Computed values

With r²SCAN, we obtain for Cd$_{6}$Pb$_{2}$S$_{7}$Se [P3m1, #156] a median of the energy distribution of optical transitions of 5.312 eV.
With PET-MAD-S 1.6 (machine-learned potential), we obtain for CdAu$_{2}$GeS$_{4}$ [I$\bar{4}$2m, #121] (remark: without LO-TO splitting) an ω$_{max}$(Γ) of 336 1/cm.
With PET-OMat-S (machine-learned potential), we obtain for ZnCuO$_{2}$ [P3m1, #156] (+1% uniaxial deformation along [1$\bar{1}$00]) a volume per atom of 12.1 Å3/atom.
Calculations on Lu$_{2}$MgSiSe$_{6}$ [R$\bar{3}$, #148] with SevenNet-l3i5 (machine-learned potential) yield a C44 of 27.13 GPa, a Poisson's ratio from the Hill-averaged bulk and shear moduli of 0.297, a v$_{L}$ (polycrystal) of 3.656 km/s, a transverse acoustic velocity v$_{T}$ in polycrystalline form of 1.963 km/s and a Debye temperature (elastic) of 225.4 K.
Calculations on Pb2Zn4SSe5 [Cm] with PET-MAD-S 1.6 (machine-learned potential) yield a lowest zone-centre optic mode frequency (negative when imaginary) of 35.00 1/cm.
Calculations on LaMn12 [I4/mmm] with PET-OMat-S (machine-learned potential) yield a formation enthalpy of 0.01 eV per atom.
Calculations on LiSb$_{3}$O$_{8}$ [C2/m, #12] with mBEEF (remark: doubtful: it relaxed to a cell whose proportions differ from the given one's by over 8%) yield a volume per atom of 14.4 Å3/atom. Experimentally, LiSb3O8 (P21/c) has a volume of 11.20 Å³/atom (diffraction).
Calculations on silver arsenate [C2/c, #15] with HSE yield a calculated band gap E$_{g}$ of 1.27 eV. As measured, Ag3AsO4 (P-43n) has a band gap of 1.55 eV (powder, diffuse reflectance).
With r²SCAN+D3(BJ), we obtain for C$_{4}$H$_{4}$N$_{8}$O$_{2}$ [P2$_{1}$/c, #14] (+1.2% uniaxial deformation along [001]) an energy difference ΔE with respect to the unstrained lattice of 0.006 meV atom⁻¹ and a uniaxial stress σ (positive in tension) of 0.051 GPa.
With HSE, we obtain for Ca$_{2}$CdSbBi [Cmc2$_{1}$, #36] a calculated band gap E$_{g}$ of 0.62 eV.
With r²SCAN+rVV10, we obtain for C$_{2}$I$_{4}$O$_{2}$Pt$_{2}$ [C2/c, #15] (at 4 GPa) an electron effective mass m* of 0.91 mₑ.
Calculations on ScTe$_{2}$ [Immm, #71] with SevenNet-l3i5 (machine-learned potential) yield a volume per atom of 28.0 Å3/atom.
With PET-OMat-S (machine-learned potential), we obtain for cubic Laves phase Co$_{2}$Y a lowest zone-centre optic mode frequency (negative when imaginary) of 114.3 1/cm.
Calculations on Sn$_{2}$ZnCdCs$_{4}$ [C2/m, #12] with HSE yield a calculated smallest valence-to-conduction band gap at the same k-point of 0.861 eV.
Calculations on C$_{4}$H$_{10}$Br$_{2}$CuN$_{10}$ [P$\bar{1}$, #2] (at 4 GPa) with r²SCAN+D3(BJ) (remark: without LO-TO splitting) yield an ω$_{max}$(Γ) of 3433 1/cm.
Calculations on GaAl$_{3}$CoRuSc$_{3}$ [Pm, #6] (Pm ordering, 67% unlike pairs) with r²SCAN yield a formation enthalpy of -0.59 eV per atom.
Calculations on tin disulfide [Fd$\bar{3}$m, #227] (at 1 GPa) with r²SCAN yield an electron effective mass m* of 0.41 mₑ.
Calculations on cubic double perovskite TaBiBa$_{2}$O$_{6}$ (at 2.5 GPa) with MVS yield an electron effective mass m* of 0.91 mₑ.
Calculations on Se$_{2}$Cl [C2/m, #12] with evGW0@r²SCAN yield a calculated band gap E$_{g}$ of 1.51 eV.
With HSE, we obtain for Zn$_{3}$PbSe$_{4}$ [R3m, #160] a calculated smallest valence-to-conduction band gap at the same k-point of 1.890 eV.
With r²SCAN+rVV10, we obtain for Sn$_{4}$Mg$_{3}$GeO$_{8}$ [Pm, #6] (at 6 GPa) a calculated smallest valence-to-conduction band gap at the same k-point of 0.883 eV.
Calculations on H2Ca2O3 [P-3m1] with rev-vdW-DF2 yield a C33 of 59.62 GPa, a C44 of 1.82 GPa and a Poisson's ratio from the Hill-averaged bulk and shear moduli of 0.339.
With LDA, we obtain for VAu$_{2}$BaSe$_{4}$ [I222, #23] (ferromagnetic configuration) an electronic DOS in a window of about ±0.4 eV centered on the Fermi energy of 0.378 states/eV per atom, a spin polarisation near the Fermi level of 77.79 % and a largest single-site spin moment (m$_{max}$) of 0.928 μB.
With PET-OMat-S (machine-learned potential), we obtain for Hf$_{6}$NO [R$\bar{3}$, #148] a bulk modulus K of 144 GPa.
Calculations on Sn$_{3}$Ge$_{5}$Se$_{8}$ [Cm, #8] (Cm ordering, 75% unlike pairs) with r²SCAN yield a calculated smallest valence-to-conduction band gap at the same k-point of 1.092 eV.
Calculations on CuAg$_{3}$Co$_{3}$ [Cm, #8] with r²SCAN yield an electronic DOS in a window of about ±0.2 eV centered on the Fermi energy of 0.508 states/eV per atom, a spin polarisation near the Fermi level of -50.71 % and a largest single-site spin moment (m$_{max}$) of 2.032 μB.
With HSE, we obtain for μ-Co$_{7}$Mo$_{6}$ an electronic DOS in a window of about ±0.4 eV centered on the Fermi energy of 0.520 states/eV per atom, a spin polarisation near the Fermi level of 2.28 % and a largest single-site spin moment (m$_{max}$) of 2.237 μB.
Calculations on TaVSi6C8 [Pm] (+3% uniaxial strain along [100]) with r²SCAN yield a net magnetization of 0.07 μB/atom.
Calculations on NiTa2H12 [P-1] with rVV10 yield a bulk modulus K of 88 GPa.
Calculations on KClF6 [R-3m] (-0.8% biaxial strain in the (11-20) plane) with PET-MAD-S 1.6 (machine-learned potential) yield a volume per atom of 14.6 Å3/atom.
With r²SCAN+D3(BJ)-ATM, we obtain for CdZr3O [Cmcm] an electronic DOS in a window of about ±0.2 eV centered on the Fermi energy of 0.561 states/eV per atom.
Calculations on chalcopyrite silver gallium sulfide (+1.6% isotropic strain within the (100) plane) with GGA-PBEsol yield a calculated smallest valence-to-conduction band gap at the same k-point of 0.913 eV. Experimentally, unstrained AgGaS2 (chalcopyrite, I-42d) has a band gap of 2.76 eV.